We ran GGA-PBEsol on Zr3GeO8 in Cmmm and found that its hole mass (harmonic mean over directions) is 1.948 m_e, its shear modulus (Hill average) is 100.8 GPa, its Young's modulus (Hill average) is 261.1 GPa, its Poisson's ratio (Hill average) is 0.295 and its longitudinal speed of sound in a polycrystal is 7.919 km/s.
When Li9P2N in R-3m ((10-10) in-plane biaxial strain of +3%) is calculated with HSE06@PBE, the calculated band gap is 1.72 eV.
When La4Y2O9 in C2/m ((001) in-plane biaxial strain of +1.6%) is calculated with PET-OMAD-S (machine-learned potential) (remark: doubtful: it relaxed to a cell whose proportions differ from the given one's by over 8%), the energy relative to the unstrained cell is 4.541 meV/atom and the mean in-plane stress, positive in tension is 2.904 GPa.
We ran r2SCAN meta-GGA on half-Heusler DyPtBi and found that its bulk modulus is 76 GPa.
We ran PBE+D3(BJ) on NbSbBr in R3m and found that its formation energy is -0.37 eV/atom.
When Cu3Bi in Fm-3m is calculated with GGA-PBEsol, the lowest optical phonon at the zone centre (negative if imaginary) is 74.53 cm⁻¹.
We ran PBE+D3(BJ) on KLiSb2F12 in R-3m and found that its calculated smallest direct gap is 5.083 eV.
As measured, HfSiO4 (I41/amd) has a formation enthalpy of -2050 kJ/mol (powder, 298 K, drop solution calorimetry). When HfSiO4 in F-43m is calculated with RPBE, the formation energy is -2.87 eV/atom.